Compound; Symmetry; Method; Remark; Bulk modulus B_0 [GPa]; measured
Al12AuPtSr2; I4/mmm; PET-OMAD-S (machine-learned potential); -; 70; -
Ag2PdSn4; C2/m; PET-OMat-S (machine-learned potential); -; 62; -
Ti6MoCo5; Immm; EAM (force field); -; 127; -
GaInSe2; P3m1; MACE-MPA-0+D3(BJ) (machine-learned potential); -; 31; -
GaSb-I; -; rev-vdW-DF2; -; 43; bulk modulus 57 GPa
CdHgS4Zn2; Aem2; Stillinger-Weber (force field); -; 72; -
BeCd6S7; R3; PET-OMAD-S+D3(BJ) (machine-learned potential); -; 68; -
MnWP2; P63/mmc; r²SCAN; doubtful; 156; -
PTa2; I4/mcm; HSE06; -; 242; -
HfPo; P63/mmc; GGA-PBEsol; -; 96; -
MgO3Ti; I4/m; rigid-ion Morse (force field); -; 76; MgO3Ti (R-3): bulk modulus 161 GPa (single crystal, high-pressure single-crystal X-ray diffraction)
WPt2Al4; R-3m; GGA-PBEsol; -; 171; -
MgLi2SiS4; Ama2; PET-OMat-S (machine-learned potential); -; 28; -
O2Ti; Fd-3m; HSE06; -; 104; O2Ti (rutile, P42/mnm): bulk modulus 217.1 GPa
PSc; P63/mmc; GGA-PBEsol; -; 102; -
SrAuCdGe2; I-4m2; MACE-MPA-0 (machine-learned potential); -; 59; -
AgCu2; C2/m; EAM (force field); -; 129; -
Na2SbScSe4; P2/m; r²SCAN; -; 44; -
Ba4Ni; Fdd2; PET-OMat-S (machine-learned potential); -; 10; -
In6AlP2Sb5; R3m; PET-MAD-S 1.6 (machine-learned potential); -; 49; -
Al3In2N3P2; R3m; SevenNet-0 (machine-learned potential); doubtful: it relaxed to a cell whose proportions differ from the given one's by over 8%; 81; -
Hf4N4Nb; I4/m; MACE-MPA-0 (machine-learned potential); -; 248; -
Cd2Hg2SSe3; Pm; GGA-PBEsol; -; 54; -
BaCd4GeSi2; P4/mmm; GGA-PBEsol; -; 59; -